DFT results

| crystal | space group | system | theory | remark | result | measured |
|---|---|---|---|---|---|---|
| SnHf2SiO8 | P2/m | - | DFT-PBEsol | - | V/N 11.3 Å³/atom | - |
| Y2NO | C2/m | - | BEEF-vdW | - | mean density of states in a window of roughly ±0.4 eV centred on EF 0.264 states/eV per atom | - |
| Al3GaO6 | Pc | uniaxial [010] strain of +1% | HISS | - | computed minimum vertical band gap 7.552 eV | Al3GaO6 (alloy, R-3c): band gap = 7.88 eV (film, XPS energy-loss onset) |
| Fe2GaC | C2/m | - | PET-OMat-S (machine-learned potential) | not the ground state | bulk modulus B 156 GPa | - |
| SrTaIr2Al | I-4m2 | - | PET-MAD-S 1.6 (machine-learned potential) | - | heat of formation -0.69 eV atom⁻¹ | - |
| Fr2Mn2Br5Cl | Amm2 | - | DFT-PBEsol | not the ground state | V/N 31.7 Å³/atom | - |
| GaAlP2 | P-4m2 | - | PBEsol on HSE06 bands with spin–orbit coupling | - | isotropically averaged electron mobility μe at room temperature 239.3 cm² V⁻¹ s⁻¹; mobility of electrons within the basal plane at room temperature 189.8 cm² V⁻¹ s⁻¹; μn (∥ c, T = 300 K) 338.2 cm² V⁻¹ s⁻¹; directionally averaged hole mobility at room temperature 140.5 cm² V⁻¹ s⁻¹; basal-plane μp at room temperature 143.2 cm² V⁻¹ s⁻¹; hole mobility along the c axis at room temperature 135.2 cm² V⁻¹ s⁻¹ | - |
| Ti8NbVCo2 | I4/mmm | +3% biaxial strain in the (001) plane | DFT-HSE06 | - | computed Eg 0.00 eV | - |